First-principles data

[r²SCAN+rVV10] ordered TlI0.5Br0.5 (Amm2): enthalpy of formation = -0.8 eV atom⁻¹
[r²SCAN+D4] Ge2Te3Br4 (P-3m1): conduction-band density of states effective mass = 0.41 m_e, minimum CB to CB+1 separation ΔE_min around the CBM = 0.03 eV, smallest principal value of the conduction-band effective mass tensor = 0.27 m_e, electron effective mass in the heaviest direction = 1.65 m_e, interband spacing to the next-higher band at the electron band edge = 0.17 eV, hole DOS mass = 3.89 m_e
[r²SCAN] NdRu2BeC (Cmcm) (remark: 4f moments left out): net spin moment = 0.0 μ_B/atom
[r²SCAN] KCdAs (P4/nmm): enthalpy of formation = -0.6 eV atom⁻¹
[r²SCAN, from the optical spectrum] MgZr2S3 (P-3m1): plasma frequency of the Drude term = 4.55 eV
[GGA-PBEsol] PdAu3Tl2Sb2 (Pm): V/N = 22 Å³/atom
[r²SCAN] potassium auride oxide (K3AuO) (Pm-3m): electronic dielectric permittivity εel (r2SCAN meta-GGA) = 4.36
[r²SCAN+U] orthorhombic trilithium hexafluorovanadate: V/N = 10 Å³/atom; vs observed: Li3VF6 (C2/c): volume = 10.46 Å³/atom (diffraction)